Calculations on wurtzite SiC (starting from the wurtzite structure) with DFT (PBEsol) yield a mean atomic volume of 10.4 A^3/atom. When it is measured, the volume is 10.34 Å³/atom (diffraction).
Calculations on VSe4 [C2/c] with r2SCAN+D3(BJ) yield an enthalpy of formation of -0.46 eV per atom.
Calculations on 2H-CuAlO2 [P6_3/mmc] (under biaxial strain of -3.6% in the (0001) plane) with rigid-ion Morse (force field) yield a lowest zone-center optical phonon frequency (negative if imaginary) of -92.80 cm⁻¹.
Calculations on Ga4TeSe2S [Cm] (under biaxial strain of +2.4% in the (001) plane) with DFT-LDA (remark: doubtful: the gap is so narrow that the bands may be inverted) yield an electron effective mass of 0.17 m₀.
With GFN1-xTB (tight binding), we obtain for Sn2Si3Ge5 [R3m] (under biaxial strain of -2.25% in the (11-20) plane) a mean atomic volume of 24.4 A^3/atom.
With DFT-LDA, we obtain for dhcp Al a bulk elastic modulus of 83 GPa. When Al (Fm-3m) is measured, the bulk modulus is 70 GPa (approximate).
With PET-MAD-S 1.6 (machine-learned potential), we obtain for In4NP3 [R3m] a bulk elastic modulus of 75 GPa.
With DFT (PBE), we obtain for GaP [R-3m] (-2.4% biaxial strain in the (10-10) plane) (remark: without LO-TO splitting) a top zone-centre optical mode of 471 cm⁻¹. In experiments on unstrained GaP (zincblende, F-43m), the highest zone-centre phonon is 365 cm⁻¹ (quoted experimental phonon frequency).
With DFT (PBE), we obtain for BaPbTi2O6 [Pmm2] (under biaxial strain of +3% in the (100) plane) (remark: doubtful) an electron effective mass of 0.96 m₀.
Calculations on 2H-WS2 [P6_3/mmc] with optB88-vdW yield a lowest zone-center optical phonon frequency (negative if imaginary) of 24.23 cm⁻¹.
With PBE+D3(BJ), we obtain for InGa3TeSe3 [P3m1] a directional harmonic mean hole mass ⟨1/mh*⟩⁻¹ of 0.130 m₀.
With DFT-LDA, we obtain for NaCuS [P4/nmm] (under biaxial strain of +3% in the (001) plane) a mean atomic volume of 16.2 A^3/atom.